DFT results

We ran PET-OMAD-S (machine-learned potential) on SrSiSn3 (Fmm2) and found that its volume per atom is 27 Å3/atom. We ran r2SCAN on Nb5 Ru1 (P4/mmm) (uniaxially strained by +0.8% along [100]) and found that its volume per atom is 17 Å3/atom. When Al1 K1 S3 (Cmc2_1) is calculated with PET-OMAD-S (machine-learned potential), the volume per atom is 24 Å3/atom. When gamma-CuTi-type TiAg is calculated with AM05, the volume per atom is 17 Å3/atom. In the lab, TiAg (P4/mmm) shows a volume of 17.17 Å³/atom (diffraction). We ran PET-OMAD-S (machine-learned potential) on MgAuGa (F-43m) and found that its volume per atom is 20 Å3/atom. Experiment gives MgAuGa (P-62m) a volume of 17.62 Å³/atom (296 K, diffraction). When α-KHF2 (I4/mcm) is calculated with LAK, the volume per atom is 13 Å3/atom. As measured, KHF2 (I4/mcm) has a volume of 13.68 Å³/atom (diffraction). We ran MS2 on Al2 As6 B1 Ga3 (P3m1) ((0001) in-plane biaxial strain of +0.8%) and found that its volume per atom is 22 Å3/atom. When Ge5 Si3 Sn2 (R3m) is calculated with r2SCAN+rVV10, the volume per atom is 24 Å3/atom. We ran optB88-vdW on Au1 Cu1 Y1 (I4mm) and found that its volume per atom is 19 Å3/atom. When As4 Ga1 In4 P1 (R3m) is calculated with r2SCAN, the volume per atom is 27 Å3/atom. When Bi2 Ca1 O6 Sn1 (R3) (uniaxially strained by -0.5% along [11-20]) is calculated with r2SCAN, the volume per atom is 15 Å3/atom. We ran SevenNet-0 (machine-learned potential) on La2 Ni8 Pt1 Si1 (Immm) and found that its volume per atom is 15 Å3/atom. When Cu1 Sn1 (R-3m) is calculated with LDA, the volume per atom is 18 Å3/atom. When Cu1 Sn1 (P63/mmc) is measured, the volume is 19.33 Å³/atom (diffraction). We ran r2SCAN on MgHg3ZnTe5 (R3m) (+2.4% uniaxial strain along [11-20]) and found that its volume per atom is 34 Å3/atom. We ran HSE06 on Cu1 Li1 Mg1 S4 Sn1 (I-4) ((001) in-plane biaxial strain of +3%) and found that its volume per atom is 22 Å3/atom. When Ag2 In1 O4 Sc1 (P-3m1) is calculated with LDA, the volume per atom is 14 Å3/atom. We ran mBEEF on Al1 In1 Ir6 V4 (I4/mmm) and found that its volume per atom is 14 Å3/atom. When C1 Sc2 (P-3m1) ((0001) in-plane biaxial strain of +1%) is calculated with WC, the volume per atom is 18 Å3/atom. When Ca2 Pd2 Sn1 (Immm) is calculated with r2SCAN+D3(BJ)-ATM, the volume per atom is 23 Å3/atom. When Al1 Cu1 Pt2 (P4/mmm) is calculated with HSE06, the volume per atom is 14 Å3/atom. When As1 Ga2 In1 P2 (Imm2) is calculated with r2SCAN, the volume per atom is 23 Å3/atom. When F6 Li1 Ru1 (P312) is calculated with HSE06, the volume per atom is 12 Å3/atom. We ran PET-OMAD-S (machine-learned potential) on alpha-SrSiO3 (C2/c) (-0.8% biaxial strain in the (100) plane) and found that its volume per atom is 15 Å3/atom. When unstrained SrSiO3 (C2/c) is measured, the volume is 14.87 Å³/atom (293 K, diffraction). We ran PET-OMat-S (machine-learned potential) on Ag1 Hf1 Zn2 (F-43m) and found that its volume per atom is 17 Å3/atom. We ran r2SCAN on Ge1 Ti2 (P4/nmm) and found that its volume per atom is 16 Å3/atom. We ran r2SCAN+rVV10 on As2 Hf1 Ni1 Sr1 (I-4m2) and found that its volume per atom is 21 Å3/atom. We ran HSE06 on Cd4 Mg1 Te5 (R3m) and found that its volume per atom is 35 Å3/atom. When Br2 Cl4 In1 Li1 Na2 (P1) is calculated with PBEsol, the volume per atom is 26 Å3/atom. When rock-salt TaO is calculated with r2SCAN, the volume per atom is 11 Å3/atom. Experiment gives it a volume of 10.50 Å³/atom (diffraction). We ran B1WC on Br2 Ca3 I1 P1 (P4/mmm) and found that its volume per atom is 30 Å3/atom. We ran LDA on Al2 Ca1 Ga2 (P4/nmm) and found that its volume per atom is 19 Å3/atom. Measurements on Al2 Ca1 Ga2 (I4/mmm) find a volume of 20.16 Å³/atom (diffraction). We ran OFR2 on Na2BaPtO4 (I-4m2) and found that its volume per atom is 15 Å3/atom.